* cubic BiCaAu: rev-vdW-DF2 average volume per atom 28 Å^3/atom [observed: volume 26.80 Å³/atom (diffraction)]